Simulation summary

LDA run on Pb2Sb2O5 [P-3m1, #164] finished: heat of formation = -0.97 eV/atom
HSE06 run on WMoS4 [P-6m2, #187], 1.5 GPa finished: computed band-gap energy = 1.20 eV; vs observed: WMoS4 (alloy, P63/mmc) at ambient pressure: band gap 1.4 eV (photoluminescence at ambient conditions)
MEAM (force field) run on FeCo2Ni [Pmm2, #25] finished: incompressibility = 205 GPa
PBE run on YCo3B2 [P6/mmm], +2% biaxial strain in the (0001) plane finished: lattice strain Δd/d0 of the (0001) planes = -2.011 %
r2SCAN+D3(BJ) run on CsBi2 [Fd-3m] finished: cell volume per atom = 38.2 Å³/atom
SevenNet-l3i5+D3(BJ) (machine-learned potential) run on GeSi2O6 [C222, #21] finished: cell volume per atom = 14.7 Å³/atom
LDA run on NiPS3 [C2/m, #12] (remark: doubtful: it includes the strain energy of another functional's geometry) finished: heat of formation = -0.36 eV/atom
PBE+D3(BJ) run on Be4I5Br3 [P1, #1], (001) biaxial strain, ε = -0.5% finished: strain energy per atom = 0.127 meV/atom, ⟨σ∥⟩ (tension positive) = -0.087 GPa
r2SCAN+D3(BJ) run on Sb2Te3 [C2/c] finished: mean density of states in a window of roughly ±0.2 eV centred on EF = 0.299 states/eV per atom, E − E(Pnma) = 105.0 meV/atom
MACE-MPA-0 (machine-learned potential) run on In3PAs2 [C222] finished: heat of formation = -0.24 eV/atom
PBEsol run on MoFeGa [I4mm, #107], uniaxially strained by +2.4% along [001] (remark: doubtful) finished: a-axis length = 2.808 Å, length of lattice vector c = 9.901 Å, volumetric mass density = 9.421 g/cm^3, average nearest-neighbor distance = 2.499 Å, shortest center-to-vertex distance in the Ga coordination polyhedron = 2.481 Å, maximum first-shell Ga–neighbour separation r_max = 3.064 Å
MACE-MPA-0 (machine-learned potential) run on LuSc2N3 [Immm], +1.6% uniaxial strain along [001] finished: minimum optical phonon frequency ω_min at the Γ point (imaginary modes negative) = 165.9 1/cm
PBE run on GaAl5PSb4As [Pm], +1.5% biaxial strain in the (100) plane, other dimensions held finished: orientationally averaged effective hole mass (harmonic average) = 0.139 mₑ, strain energy per atom = 4.938 meV/atom, ⟨σ∥⟩ (tension positive) = 1.896 GPa
SevenNet-0 (machine-learned potential) run on Ta3SnS6 [P63/mcm], +2% biaxial strain in the (11-20) plane finished: strain energy per atom = 6.094 meV/atom, ⟨σ∥⟩ (tension positive) = 2.188 GPa
MACE-MPA-0 (machine-learned potential) run on MgCdZn2O4 [Cm, #8] finished: heat of formation = -1.74 eV/atom
LDA run on Ag7Cu5Sn3Sb [Pmm2, #25] finished: mean density of states in a window of roughly ±0.4 eV centred on EF = 0.265 states/eV per atom